With MACE-MPA-0 (machine-learned potential), we obtain for Ba4Co (Fdd2) a volume per atom of 51.5 A^3/atom.
With rigid-ion Morse (force field), we obtain for SrTiO3 (R3m) (remark: doubtful) a volume per atom of 12.1 A^3/atom. In experiments on SrTiO3 (Pm-3m), the volume is 11.91 Å³/atom (diffraction).
Calculations on Be4Mg2SeTe5 (Cm) with DFT (PBEsol) yield a volume per atom of 24.5 A^3/atom.
Calculations on HgSb₂SeSCl₂ (Cm, No. 8) ((100) in-plane biaxial strain of -2%) with HSE06 hybrid DFT yield a volume per atom of 30.5 A^3/atom.
With r2SCAN+D3(BJ), we obtain for C₁₈H₁₀Cl₂ (P-1, No. 2) (at 6 GPa) a volume per atom of 8.4 A^3/atom. When C18H10Cl2 (P-1) at ambient pressure is measured, the volume is 10.80 Å³/atom (293 K, diffraction).
Calculations on MgAl₂SnO₆ (P-3m1, No. 164) (at 6 GPa) with PBEsol+D3 yield a volume per atom of 10.4 A^3/atom.
With BEEF-vdW, we obtain for Cu₃Ag (Pmmn, No. 59) a volume per atom of 14.0 A^3/atom.
Calculations on BaPbPCl (R3m, No. 160) with r2SCAN meta-GGA yield a volume per atom of 32.8 A^3/atom.
Calculations on RbYIn2I6 (R3) with DFT (PBEsol) yield a volume per atom of 45.3 A^3/atom.
With DFT (PBEsol), we obtain for LuVNO (P4/mmm, No. 123) a volume per atom of 11.3 A^3/atom.
Calculations on CsHgTlCl₆ (P312, No. 149) (+2% axial strain in the [11-20] direction) with PET-MAD-S 1.6 (machine-learned potential) yield a volume per atom of 35.5 A^3/atom.
With EAM (force field), we obtain for Ni₆CoAl (P4/mmm, No. 123) a volume per atom of 11.5 A^3/atom.
With vdW-DF-C09, we obtain for hexagonal lutetium oxide a volume per atom of 12.6 A^3/atom. Experiment gives Lu2O3 (I213) a volume of 14.02 Å³/atom (diffraction).
With EAM (force field), we obtain for ZrPt₆Ag (Amm2, No. 38) a volume per atom of 16.1 A^3/atom.
Calculations on Cs₂InBiI₆ (Fm-3m, No. 225) ((111) in-plane biaxial strain of +3%) with DFT-LDA yield a volume per atom of 45.8 A^3/atom.
Calculations on C₁₃H₁₀N₄O₅ (C2, No. 5) with r2SCAN+D3(BJ)-ATM yield a volume per atom of 9.6 A^3/atom. Measurements on it find a volume of 9.89 Å³/atom (120 K, diffraction).
With r2SCAN+D4, we obtain for C₇H₉N (Fdd2, No. 43) a volume per atom of 9.1 A^3/atom. Measurements on C7H9N (Fdd2) find a volume of 9.48 Å³/atom (120 K, diffraction).
With rev-vdW-DF2, we obtain for HfTi2Te6 (P-31m) (+1.2% biaxial strain in the (0001) plane) a volume per atom of 28.1 A^3/atom.
Calculations on Ni9BiSb2O3 (P-3m1) with DFT (PBEsol) yield a volume per atom of 12.4 A^3/atom.
Calculations on Te (P3121) (+1.2% uniaxial strain along [0001]) with PBEsol+D3 (remark: doubtful: it relaxed to a cell whose proportions differ from the given one's by over 8%) yield a volume per atom of 30.9 A^3/atom. As measured, unstrained Te (P3221) has a volume of 33.77 Å³/atom (diffraction).
Calculations on Co₆NiTi₂Si₂ (P3m1, No. 156) with DFT (PBEsol) yield a volume per atom of 11.4 A^3/atom.
Calculations on Ba₂TlSbO₆ (R-3, No. 148) with r2SCAN meta-GGA yield a volume per atom of 14.9 A^3/atom.
With SevenNet-l3i5 (machine-learned potential), we obtain for Bi5As4Te (Immm) (at 1 GPa) a volume per atom of 28.3 A^3/atom.
With MACE-MPA-0 (machine-learned potential), we obtain for LaAu2GeSb (P4/nmm) a volume per atom of 23.7 A^3/atom.
With DFT (PBEsol), we obtain for CaInVF6 (P312) (+1% uniaxial strain along [0001]) a volume per atom of 17.4 A^3/atom.
With HSE06 hybrid DFT, we obtain for Ca₂HFBr₂ (P-4m2, No. 115) a volume per atom of 21.8 A^3/atom.
Calculations on Sr₂AgTl (P2₁/m, No. 11) with BEEF-vdW yield a volume per atom of 36.2 A^3/atom.
With r2SCAN+rVV10, we obtain for La₂CoLiC (P4/mmm, No. 123) a volume per atom of 20.9 A^3/atom.
Calculations on Sc2Al6AsP3 (Amm2) with PET-OMAD-S (machine-learned potential) (remark: doubtful: it relaxed to a cell whose proportions differ from the given one's by over 8%) yield a volume per atom of 16.8 A^3/atom.
Calculations on Pd₂AuTe₆ (P-31m, No. 162) ((0001) in-plane biaxial strain of +1.2%) with r2SCAN meta-GGA yield a volume per atom of 25.6 A^3/atom.
Calculations on TaMoRu3Co3 (P-4m2) with DFT-LDA yield a volume per atom of 12.5 A^3/atom.
Calculations on Ta₂WCo₅ (Pmmm, No. 47) with r2SCAN meta-GGA yield a volume per atom of 12.6 A^3/atom.